Calculated properties

A neutral O vacancy in MgSc6Hf(AsO4)8 in I-42m (O-rich) was studied in r2SCAN meta-GGA, where its defect formation energy equals 2.34 eV.
Within r2SCAN+rVV10, Cu₁₁Mg₄Sn₄SbTe₂₀ in I4̄2m is found to have an energy of formation of -0.29 eV per atom.
Zr₃Pt₂CuIn₂Sb in I4̄m2 was studied in r2SCAN meta-GGA, where its net moment equals 0.00 μB per atom.
InGaP₂ in I4̄2d was studied in r2SCAN meta-GGA, where its binding energy of a hydrogen-like donor equals 9.7 meV, its orbital radius of a hydrogen-like donor equals 60.8 Å and its static permittivity that screens a point charge equals 12.3.
Within r2SCAN meta-GGA, a Cu₆Ge(101̄7) slab in R3̄m is found to have a work function of 4.79 eV.
SnGe6Si in R3m was studied in r2SCAN+rVV10, where its bulk modulus equals 70 GPa.
bixbyite titanium(III) oxide was studied in r2SCAN+U, where its largest atomic moment equals 0.73 μB, its magnetisation equals 0.42 T and its lead of parallel spins over the best other order equals 4 meV per magnetic atom.
TlAs in P4/nmm was studied in r2SCAN+rVV10, where its net moment equals 0.00 μB per atom.
Mn₂FeRh₄Sb in I4₁/amd was studied in r2SCAN meta-GGA, where its shear modulus equals 86 GPa and its Young's modulus equals 223 GPa.
Within r2SCAN+U, CuTi₁₆V₇O₄₀ in P1̄ is found to have an energy of formation of -3.00 eV per atom.
Within r2SCAN meta-GGA, silver nickelate (AgNiO₂) in C2/m is found to have a volume of 11.3 Å³ per atom. When AgNiO2 (R-3m) is measured, the volume is 11.45 Å³/atom (diffraction).
Within r2SCAN meta-GGA, Ir₈Pt₃Hg₃CdGa₃Al₆ in Pmm2 is found to have an energy of formation of -0.67 eV per atom.
otavite (CdCO3) in R-3c was studied in HSE06 hybrid DFT, where its computed band gap equals 4.67 eV.
Within r2SCAN meta-GGA, KYMgCdSe2S2 in R3m is found to have a shear modulus of 21 GPa and a Young's modulus of 55 GPa.
an AcSi(041) slab in Cmcm was studied in r2SCAN+rVV10, where its work function equals 2.38 eV.
Within r2SCAN+rVV10, MgZn₃Ga₂Sb₂N₈ in P1 is found to have a bulk modulus of 162 GPa.
KLa₂PTe₂ in P3̄m1 was studied in HSE06 hybrid DFT, where its computed band gap equals 1.14 eV.
Within r2SCAN meta-GGA, barium oxide (BaO) in I4₁md is found to have a volume of 20.4 Å³ per atom.
The (10-10) surface of Ti2Co3Si in P63/mmc was studied in r2SCAN meta-GGA, where its work function equals 4.44 eV.
Within r2SCAN meta-GGA, CsSc₈Ge₄N₃ in P4/mmm is found to have a bulk modulus of 54 GPa.
Al4GeSe2 in R-3m was studied in r2SCAN meta-GGA, where its computed least direct gap equals 1.62 eV and its computed band gap with spin-orbit coupling equals 0.38 eV.
Within DD-r2SCANH with spin-orbit coupling, SrLa₂O₃S in R3m is found to have a computed band gap of 4.84 eV.
Within HSE06 hybrid DFT, Lu₂SnS₄ in Pnma is found to have a computed least direct gap of 2.32 eV.
CsTi₂OTe₂ in P4/mmm was studied in r2SCAN meta-GGA, where its net moment equals 0.00 μB per atom.
a La₄Cu₂Te₃(203̄) slab in C2/m was studied in r2SCAN meta-GGA, where its work function equals 2.88 eV.
Within r2SCAN meta-GGA, the (101) surface of BaMg4Ga in Pmma is found to have a work function of 2.94 eV.
Within r2SCAN+rVV10, IrOsSbTeSeS in Pc is found to have a net moment of 0.00 μB per atom.
Hf2Zr7N10 in R-3m was studied in r2SCAN meta-GGA, where its bulk modulus equals 238 GPa.
Within r2SCAN+rVV10, CsY₃In₂Se₆ in P1̄ is found to have an energy above competing phases of 35 meV/atom.
Within r2SCAN meta-GGA, Mg₂FeIr₂ in I4/mmm is found to have a bulk modulus of 106 GPa.
Sn₃GeO₈ in Cmmm was studied in HSE06 hybrid DFT, where its computed band gap equals 2.85 eV.
Within r2SCAN meta-GGA, LiLu₃Cu₂S₆ in P31m is found to have an energy of formation of -1.72 eV per atom.